Computed values

crystal	symmetry	case	method	calculated VBM–CBM gap [eV]	measured
Cd4MgZnSe5Te	Cm	-	AM05	0.7	-
MgTa2O6	P42/mnm	+3% biaxial strain in the (001) plane, other dimensions held	HSE06 hybrid DFT	4.2	unstrained MgTa2O6 (P42/mnm): band gap = 4.28 eV (absorption edge in optical transmission)
Pd	Fm-3m	+3.6% axial strain along [110] at fixed cross-section	vdW-DF3-opt1	0.0	unstrained Pd (Fm-3m): band gap = 0 eV (a metal, no gap)
anhydrous copper nitroprusside (FeCuC5N6O)	-	+1.2% equibiaxial strain in (001)	HSE06 hybrid DFT	4.0	-
ordered Sn0.375Ge0.625	R3m	-	HSE06 hybrid DFT	0.0	-
rhombohedral Ni3C	-	uniaxial strain ε = +2% along [11-20]	BEEF-vdW	0.0	-
NaDyS2	R-3m	+2% biaxial strain in the (11-20) plane	r2SCAN meta-GGA	0.0	-
LiAuCl2	I-42d	constrained to the LiAgCl2 lattice	DFT (PBEsol)	1.1	-
ScAlN2	P2/m	-	r2SCAN+rVV10	1.1	-
zinc-blende AlAs	F-43m	-	DFT (PBEsol)	1.3	band gap = 2.15 eV (zincblende, 300 K, indirect)
hexagonal La2O3	P-3m1	-	HSE06 hybrid DFT	5.3	band gap = 6.0 eV (indirect, approximate)
KBiO2	C2/c	+2% equibiaxial strain in (010)	HSE06 hybrid DFT	2.7	-
InGa6P7	Imm2	+2.4% (001) biaxial strain, out-of-plane dimension fixed	HSE06 hybrid DFT	2.1	-
MgLa2HfO6	R-3	-	HISS	7.1	-
Zn7P	Fm-3m	-	HSE12	0.0	-
Cu3AsTe4	I-42m	+2% uniaxial strain along [100], other dimensions held	DFT-LDA	0.0	-